Computed values

| formula | symmetry | theory | average volume per atom [A^3/atom] | measured |
|---|---|---|---|---|
| ZrTe₂Se | #11 | optB86b-vdW | 27 | - |
| Tl8Si3Te4Se6 | C2 | r²SCAN+rVV10 | 32 | - |
| MgTa2O6 | P42/mnm | DFT (r2SCAN) | 11 | volume = 11.38 Å³/atom (diffraction) |
| TbNi₂P₂ | #139 | DFT (r2SCAN) | 14 | volume = 14.01 Å³/atom (diffraction) |
| YTiO₂N | #9 | DFT (r2SCAN) | 12 | - |
| Mg₂SiS₄ | #227 | DFT (r2SCAN) | 19 | - |
| Ni₄Sb₃Te₃ | #6 | DFT (r2SCAN) | 22 | - |
| K4Mo3O10(OH)2 | P1 | DFT (r2SCAN) | 17 | - |
| Ca₂Ir₂Ge | #71 | DFT (PBE) | 21 | - |
| RbBaF₃ | #129 | DFT (r2SCAN) | 20 | - |
| ZrS2Cl2 | P-1 | HSE06+D3 | 23 | - |
| Rb₂SiF₆ (rubidium fluorosilicate) | #164 | DFT (r2SCAN) | 15 | - |
| Y₂Pd₂O₇ | #227 | DFT (r2SCAN) | 12 | - |
| TlZrTe₂ | #166 | r²SCAN+rVV10 | 30 | - |
| Pd4SbP | Cmc21 | DFT (r2SCAN) | 16 | - |
| Ba₃La₄O₉ | #146 | DFT (r2SCAN) | 20 | - |
| BaSrAuSn | #216 | DFT (r2SCAN) | 33 | - |
| NdNiSi₂ | #63 | DFT (r2SCAN) | 17 | - |
| BaRh₂Sb₂ | #139 | r²SCAN+rVV10 | 24 | - |
| TlOCl (thallium oxychloride) | #59 | r²SCAN+rVV10 | 21 | - |
| KI (potassium iodide) | #63 | r²SCAN+rVV10 | 40 | KI (Fm-3m): volume = 44.09 Å³/atom (diffraction) |
| Pb3BiO4I | Cmcm | HSE06+D3 | 20 | - |
| NeArAs₄O₆ | #191 | vdW-DF3-opt2 | 20 | - |
| Na₃ScV₂O₈ | #147 | DFT (r2SCAN) | 13 | - |